{"compound": "ReO3-type ScF3", "expt.": "volume = 16.15 Å³/atom (300 K, diffraction)", "method": "r2SCAN meta-GGA", "volume [Å³ per atom]": 16.5}
{"compound": "PtAs2", "space_group": "Pa-3, no. 205", "expt.": "volume = 17.70 Å³/atom (diffraction)", "method": "DFT (PBE)", "volume [Å³ per atom]": 18.5}
{"compound": "ordered Mg0.5Zn0.5O", "space_group": "P3m1, no. 156", "method": "DFT (PBE)", "volume [Å³ per atom]": 12.3}
{"compound": "4H-SiC", "system": "uniaxially strained by -1.6% along [0001]", "expt.": "unstrained SiC (R3m): volume = 10.35 Å³/atom (diffraction)", "method": "DFT (PBEsol)", "volume [Å³ per atom]": 10.2}
{"compound": "B2 RuSc", "system": "external pressure of 8 GPa", "expt.": "RuSc (Pm-3m) at ambient pressure: volume = 16.43 Å³/atom (diffraction)", "method": "DFT (PBE)", "volume [Å³ per atom]": 15.7}
{"compound": "RuNbO4", "space_group": "Cmmm", "method": "MACE-MPA-0 (machine-learned potential)", "volume [Å³ per atom]": 11.7}
{"compound": "Sn2Ag3Pd3", "space_group": "Pmm2, no. 25", "system": "-2.4% isotropic strain within the (100) plane", "method": "PET-MAD-S 1.6 (machine-learned potential)", "volume [Å³ per atom]": 16.9}
{"compound": "ordered MoSe1.5Te0.5", "space_group": "P3m1, no. 156", "system": "+0.75% isotropic strain within the (0001) plane", "method": "PET-OMat-S+D3(BJ) (machine-learned potential)", "volume [Å³ per atom]": 21.0}